First-principles data

LAK predicts that SnZnSe2 (space group P-6m2) (remark: doubtful: it includes the strain energy of another functional's geometry) has a heat of formation of -0.47 eV per atom.
DFT (PBEsol) gives RuCo2NiSi8 (space group Cm) (+6.75% shear strain between [001] and [010]) (remark: doubtful) a ΔE vs. the undeformed cell of 11.79 meV atom⁻¹.
DFT (PBEsol) predicts that Hf3Ge3N8 (space group R-3m) has a unit cell dimension a of 6.147 angstrom, a unit cell dimension c of 14.89 angstrom, a ρ of 8.847 g/cm^3 and an avg. NN distance rNN of 1.971 angstrom.
DFT-LDA gives B1 YN a V/N of 14.0 Å³/atom. Measurements on YN (Fm-3m) find a volume of 14.50 Å³/atom (diffraction).
rSCAN gives TaAl (space group P4/mmm) (+1% uniaxial strain along [001]) a ΔE vs. the undeformed cell of 0.877 meV atom⁻¹ and a σ (uniaxial, tension positive) of 1.922 GPa.
PET-OMat-S+D3(BJ) (machine-learned potential) predicts that InOBr (space group Pmmn) (+4.5% uniaxial strain along [010]) (remark: without LO-TO splitting) has a highest-frequency Γ mode without LO–TO splitting of 533 1/cm.
DFT (PBE) gives Sr2ZrTiO6 (space group I4/m) (on the lattice of Sr2HfZrO6) a calculated band gap of 2.41 eV.
PBE+D3(BJ) gives W3MoSe2Te6 (space group Pm) a DOS within ~0.4 eV of EF of 0.310 states/eV per atom.